Ba2FeReO6 (Fm-3m): calculated and measured properties

Bulk modulus
- calculated, r2SCAN: 160 GPa
- experiment: 152 GPa (powder, 295 K, synchrotron XRD in a diamond anvil cell to about 30 GPa)

Net moment
- calculated, r2SCAN: 0.3 μB/atom
- experiment: 0.3 μB (saturation moment per atom, ordered double perovskite, high-field magnetization)
- experiment: 0.306 μB (saturation moment per atom)